{"compound": "Sr3MgGeN4", "space_group": "Pnna", "method": "HSE06", "calculated VBM–CBM gap [eV]": 2.58}
{"compound": "tetragonal Sr2Au3InAl4", "space_group": "#115", "method": "r²SCAN", "calculated VBM–CBM gap [eV]": 0.00}
{"compound": "triclinic C20H24Cl4N6Zn2", "space_group": "#2", "method": "HSE06", "calculated VBM–CBM gap [eV]": 3.77}
{"compound": "monoclinic Hg2PBrCl", "space_group": "#12", "method": "HSE06", "calculated VBM–CBM gap [eV]": 2.13}
{"compound": "orthorhombic FrRbAs3", "space_group": "#69", "method": "HSE06", "calculated VBM–CBM gap [eV]": 0.85}
{"compound": "monoclinic C6H14N4O2", "space_group": "#15", "method": "HSE06", "calculated VBM–CBM gap [eV]": 6.69}
{"compound": "cubic RaS", "space_group": "#225", "method": "HSE06", "calculated VBM–CBM gap [eV]": 3.31}
{"compound": "orthorhombic Ba3SrAg4", "space_group": "#25", "method": "r²SCAN", "calculated VBM–CBM gap [eV]": 0.00}
{"compound": "monoclinic C10H6N2S2", "space_group": "#15", "method": "HSE06", "calculated VBM–CBM gap [eV]": 2.51}
{"compound": "monoclinic In4Se3S2", "space_group": "#12", "method": "HSE06", "calculated VBM–CBM gap [eV]": 0.00}
{"compound": "CaFe2O4-type SrY2O4", "method": "HSE06", "calculated VBM–CBM gap [eV]": 5.31, "experiment": "band gap 6.1 eV (vacuum-ultraviolet reflectance)"}
{"compound": "orthorhombic CaNi2In5", "space_group": "#71", "method": "r²SCAN", "calculated VBM–CBM gap [eV]": 0.00}
{"compound": "tetragonal Li2CaYF8", "space_group": "#82", "method": "HSE06", "calculated VBM–CBM gap [eV]": 0.00}
{"compound": "Tl2Pb2Te3", "space_group": "C2/m", "method": "HSE06", "calculated VBM–CBM gap [eV]": 0.87}
{"compound": "orthorhombic BaNdAgTe2Se", "space_group": "#63", "method": "r2SCAN+rVV10", "remark": "4f levels left out", "calculated VBM–CBM gap [eV]": 1.07}
{"compound": "triclinic BaFe(SO4)2", "space_group": "#2", "method": "HSE06", "calculated VBM–CBM gap [eV]": 4.21}
{"compound": "rhombohedral La2CuRhO6", "space_group": "#148", "method": "r²SCAN", "calculated VBM–CBM gap [eV]": 0.16}
{"compound": "triclinic C16H18Cu3N2O18P4", "space_group": "#2", "method": "HSE06", "calculated VBM–CBM gap [eV]": 4.05}
{"compound": "rhombohedral BiCm3Sn4O14", "space_group": "#166", "method": "r²SCAN", "calculated VBM–CBM gap [eV]": 2.64}
{"compound": "MgRhSn3", "space_group": "C2/m", "method": "r²SCAN", "calculated VBM–CBM gap [eV]": 0.00}
{"compound": "orthorhombic NiPt6Cu2", "space_group": "#69", "method": "r²SCAN", "calculated VBM–CBM gap [eV]": 0.00}
{"compound": "tetragonal TlNi2S2", "space_group": "#139", "method": "HSE06", "calculated VBM–CBM gap [eV]": 0.00, "experiment": "band gap 0 eV (ThCr2Si2-type tetragonal, metallic, no gap)"}
{"compound": "cubic LiMgPdSb", "space_group": "#216", "method": "HSE06", "calculated VBM–CBM gap [eV]": 0.00}
{"compound": "tetragonal CsTl2MnCl5", "space_group": "#140", "method": "HSE06", "calculated VBM–CBM gap [eV]": 4.32}
{"compound": "orthorhombic NaCuZrSeS2", "space_group": "#63", "method": "HSE06", "calculated VBM–CBM gap [eV]": 1.10}
{"compound": "tetragonal CaMg4Pd2", "space_group": "#136", "method": "r²SCAN", "calculated VBM–CBM gap [eV]": 0.00}
{"compound": "monoclinic K2PbZrS4", "space_group": "#10", "method": "HSE06", "calculated VBM–CBM gap [eV]": 1.13}
{"compound": "BeZnSn2As4", "space_group": "I-42m", "method": "GW (G0W0@r2SCAN)", "calculated VBM–CBM gap [eV]": 0.90}
{"compound": "InSbSe3", "space_group": "Pnma", "method": "HSE06", "calculated VBM–CBM gap [eV]": 1.63, "experiment": "band gap 0.92 eV (optical measurement)"}
{"compound": "monoclinic C6H16BrN", "space_group": "#4", "method": "HSE06", "calculated VBM–CBM gap [eV]": 6.49}
{"compound": "monoclinic K2Li2CeO4", "space_group": "#12", "method": "HSE06", "calculated VBM–CBM gap [eV]": 4.31}
{"compound": "trigonal BaGeV2O8", "space_group": "#147", "method": "HSE06", "calculated VBM–CBM gap [eV]": 4.80}